DFT results

- Cd5SSe4 [Imm2]: DFT-r2SCAN lattice constant a 4.301 Å, lattice constant b 21.52 Å, lattice constant c 6.077 Å
- cristobalite-like GeSe2 [I-42d]: DFT-PBEsol lattice constant a 5.761 Å, lattice constant c 9.642 Å, density 4.786 g/cm³, mean distance to the nearest neighbour 2.378 Å, shortest distance between two atoms 2.378 Å [experimental value: a = 5.731, c = 9.691 Å (powder X-ray diffraction); GeSe2 (layered, α-GeS2 type, P21/c): density 4.39 g/cm³]
- Ga4PAs3 [Amm2], Se substituting for P, 1 in 4: DFT-PBE lattice constant a 4.063 Å, lattice constant b 8.088 Å, lattice constant c 11.44 Å, mean distance from the doped site to its 4 nearest neighbours 2.601 Å, change in volume per atom 2.324 %
- Hg2SeTe [R3m], In on the Hg site (next to 3 Se and 1 Te), 1/14 substitution: DFT-PBEsol lattice constant a 4.487 Å, lattice constant c 22.02 Å, mean distance from the doped site to its 4 nearest neighbours 2.709 Å, change in volume per atom 0.673 %
- beta-InSe, Ge on the In site, 1-in-16 doping, with -4.5% equibiaxial strain parallel to (0001): PBE+D3(BJ) lattice constant a 3.852 Å, lattice constant c 17.24 Å, mean distance from the doped site to its 4 nearest neighbours 2.601 Å, change in volume per atom -0.356 %
- Ge2SSe [Pmn21]: rev-vdW-DF2 lattice constant a 3.786 Å, lattice constant b 10.77 Å, lattice constant c 4.353 Å
- Al2GaIn3N6 [Cm], S on the N site (site 4 of 4), 1/24 substitution: DFT-PBEsol lattice constant a 5.786 Å, lattice constant b 10.02 Å, lattice constant c 5.871 Å, mean distance from the doped site to its 4 nearest neighbours 2.367 Å, change in volume per atom 2.648 %
- α-quartz O2Si: DFT-PBE lattice constant a 5.022 Å, lattice constant c 5.511 Å, density 2.486 g/cm³, mean distance to the nearest neighbour 1.625 Å, shortest distance between two atoms 1.625 Å [experimental value: a = 4.9, c = 5.397 Å (α-quartz, single crystal), density 2.65 g/cm³ (β-quartz (low-temperature, trigonal), 298 K)]
- In4PAs3 [Pmm2], under +3.6% of biaxial strain in the (001) plane: DFT-PBE lattice constant a 4.492 Å, lattice constant b 8.998 Å, lattice constant c 5.879 Å
- C3Ge2Si [Cm], Sb on the Ge site (3-fold site), 1/12 substitution: DFT-r2SCAN lattice constant a 10.50 Å, lattice constant b 3.197 Å, lattice constant c 4.693 Å, mean distance from the doped site to its 3 nearest neighbours 2.213 Å, change in volume per atom 1.878 %
- cubic Laves phase Ir2Y, Zr on the Y site, x_Zr = 12.5%: DFT-r2SCAN lattice constant a 7.529 Å, mean distance from the doped site to its 16 nearest neighbours 3.125 Å, change in volume per atom -0.762 %
- Mo2Si8TaTi [C222], Ga on the Si site (next to 3 Mo, 5 Si, 1 Ta and 1 Ti), x_Ga = 6.25%: DFT-r2SCAN lattice constant a 8.329 Å, lattice constant b 8.565 Å, lattice constant c 4.691 Å, mean distance from the doped site to its 10 nearest neighbours 2.682 Å, change in volume per atom 0.584 %
- AsCdHgI [R3m]: DFT-PBE lattice constant a 4.591 Å, lattice constant c 23.23 Å
- SnSi4C5 [P3m1]: DFT-PBEsol lattice constant a 3.174 Å, lattice constant c 13.07 Å
- SSeSn [P63mc]: PBE+D3(BJ) lattice constant a 3.754 Å, lattice constant c 11.78 Å, density 5.308 g/cm³, mean distance to the nearest neighbour 2.643 Å, mean spacing of the layers 5.891 Å
- AsCd2Cl [P3m1]: DFT-PBE lattice constant a 4.506 Å, lattice constant c 7.041 Å, density 4.495 g/cm³, mean distance to the nearest neighbour 2.649 Å, shortest distance between two atoms 2.574 Å
- HfO8Si2Th [I-4m2], N on the O site (site 1 of 2), 1/24 substitution: DFT-PBEsol lattice constant a 6.882 Å, lattice constant c 6.131 Å, mean distance from the doped site to its nearest neighbour 1.705 Å, change in volume per atom 0.424 %
- Ti4AlN3 [P63/mmc], Ge substituting for Al, 25% Ge: DFT-PBE lattice constant a 3.000 Å, lattice constant c 23.31 Å, mean distance from the doped site to its 12 nearest neighbours 2.873 Å, change in volume per atom -0.268 %
- MoReS3Se [Pm]: PBE+D3(BJ) lattice constant a 5.487 Å, lattice constant b 3.135 Å, lattice constant c 12.30 Å, β of the conventional cell 90.54 °
- rock-salt LuS: DFT-PBE lattice constant a 5.379 Å [experimental value: a = 5.356 Å (diffraction)]
- O8Ti3Zr [C222]: DFT-PBE lattice constant a 5.444 Å, lattice constant b 10.02 Å, lattice constant c 5.452 Å
- CGeSi4 [P3m1], Sb on the Ge site, 1/4 substitution: DFT-r2SCAN lattice constant a 3.706 Å, lattice constant c 8.995 Å, mean distance from the doped site to its 4 nearest neighbours 2.429 Å, change in volume per atom 2.536 %
- MoNb2Si6 [C222]: DFT-r2SCAN lattice constant a 4.716 Å, lattice constant b 8.255 Å, lattice constant c 6.532 Å, density 5.881 g/cm³, mean distance to the nearest neighbour 2.551 Å, shortest distance between two atoms 2.535 Å
- Si2TiZr [Pmn21], Bi on the Si site (next to 2 Si, 4 Ti and 3 Zr), 1/16 substitution: DFT-PBE lattice constant a 3.775 Å, lattice constant b 6.822 Å, lattice constant c 5.221 Å, mean distance from the doped site to its 9 nearest neighbours 2.829 Å, change in volume per atom 2.796 %
- orthorhombic LaO4Ta, N on the O site (site 2 of 4), 1/16 substitution: DFT-PBEsol lattice constant a 3.922 Å, lattice constant b 14.69 Å, lattice constant c 5.604 Å, mean distance from the doped site to its 2 nearest neighbours 2.050 Å, change in volume per atom -0.440 %
- K2O6SbTa [P4/mmm], N on the O site (next to 2 Ta), x_N = 8.33%: DFT-r2SCAN lattice constant a 4.013 Å, lattice constant c 7.919 Å, mean distance from the doped site to its 2 nearest neighbours 2.038 Å, change in volume per atom 1.486 %
- N5Ti3Zr2 [R-3m], O on the N site (next to 6 Ti), x_O = 20%: DFT-PBEsol lattice constant a 3.088 Å, lattice constant c 37.70 Å, mean distance from the doped site to its 6 nearest neighbours 2.209 Å, change in volume per atom 0.828 %
- MgO3Si [C2/m]: DFT-PBE lattice constant a 12.76 Å, lattice constant b 2.919 Å, lattice constant c 5.637 Å, density 3.225 g/cm³, mean distance to the nearest neighbour 1.712 Å, β of the conventional cell 100.1 ° [experimental value: MgO3Si (enstatite, Pbca): density 3190 kg/m³]
- CuOTeV [P4/nmm]: DFT-PBEsol lattice constant a 3.589 Å, lattice constant c 9.420 Å, density 7.064 g/cm³, mean distance to the nearest neighbour 2.308 Å, shortest distance between two atoms 2.019 Å
- FLaTe [P4/nmm]: DFT-PBEsol lattice constant a 4.252 Å, lattice constant c 7.540 Å, density 6.955 g/cm³, mean distance to the nearest neighbour 2.809 Å, shortest distance between two atoms 2.593 Å
- TiAl2 [I41/amd], Mo substituting for Ti, 1 in 8: DFT-PBEsol lattice constant a 3.922 Å, lattice constant c 24.11 Å, mean distance from the doped site to its 12 nearest neighbours 2.807 Å, change in volume per atom -0.703 %
- Cs2O8RbTa [I-42m]: DFT (LDA) lattice constant a 7.205 Å, lattice constant c 7.696 Å